DFT results

According to HSEsol, Zn16Si16Sb31N [C2] has a V/N of 26.1 Å3/atom.
At the r2SCANh level, LaBi₁₅O₂₄ [P1] shows a V/N of 18.0 Å3/atom.
At the DFT-r2SCAN level, PdCrTe₄ [P2/m] shows a V/N of 26.3 Å3/atom.
At the DFT-r2SCAN level, ScCoGe [Pnma] shows a V/N of 15.4 Å3/atom.
According to DFT-r2SCAN, RhNb31N32 [Pm-3m] has a V/N of 10.7 Å3/atom.
According to r2SCAN+rVV10, Ca₂ZrN₂ [P3̄m1] has a V/N of 17.2 Å3/atom.
According to DFT-r2SCAN, Sr2AlO3Br [P21/c] has a V/N of 19.5 Å3/atom.
At the DFT-HSE06 level, Mg₃ZnSe₄ [P4̄3m] shows a V/N of 25.6 Å3/atom.
According to DFT-r2SCAN, In₃SeS₃ [I4̄3m] has a V/N of 23.3 Å3/atom.
According to HSEsol, Pb11CuSn4Te16 [P1] has a V/N of 32.5 Å3/atom.
In experiments on Cu2MoO4(SeO3) (P21/c), the volume is 13.56 Å³/atom (293 K, diffraction). According to r2SCAN+U+rVV10, Cu₂MoO₄(SeO₃) [P2₁/c] has a V/N of 13.3 Å3/atom.
According to DFT-r2SCAN, Ti₂Sn₃O₁₀ [Cmm2] has a V/N of 11.4 Å3/atom.
According to DFT-r2SCAN, Sc₂Ta₃Ge₄ [P2₁/c] has a V/N of 17.4 Å3/atom.
At the DFT-HSE06 level, Zn₂GeSiP₄ [I4̄] shows a V/N of 19.6 Å3/atom.
At the DFT-r2SCAN level, Mo₂₀B₁₁P [P422] (ISPIN = 1) shows a V/N of 11.9 Å3/atom.
At the r2SCAN+rVV10 level, La4Sb3O4 [Amm2] shows a V/N of 23.3 Å3/atom.
At the DFT-HSE06 level, GeSi₇ [R3m] shows a V/N of 20.4 Å3/atom.
According to DFT-r2SCAN, ZrMnIr [Imma] has a V/N of 16.3 Å3/atom.
At the DFT-r2SCAN level, Cu₈Sn [I4/mmm] shows a V/N of 12.6 Å3/atom.
At the DFT-r2SCAN level, TiRh₂Sn₂ [P3̄m1] shows a V/N of 18.3 Å3/atom.
At the DFT-r2SCAN level, YPt₃Al₂ [P6₃/mmc] shows a V/N of 17.1 Å3/atom.
According to DFT-HSE06, Zn₂SiTe₄ [I4̄] has a V/N of 29.8 Å3/atom.
At the DFT-r2SCAN level, Er2FeOs3 [P63/mmc] shows a V/N of 17.2 Å3/atom.
Measurements on Pd2As (Cmc21) find a volume of 14.98 Å³/atom (diffraction). At the DFT-r2SCAN level, Pd2As [Cmc21] shows a V/N of 15.7 Å3/atom.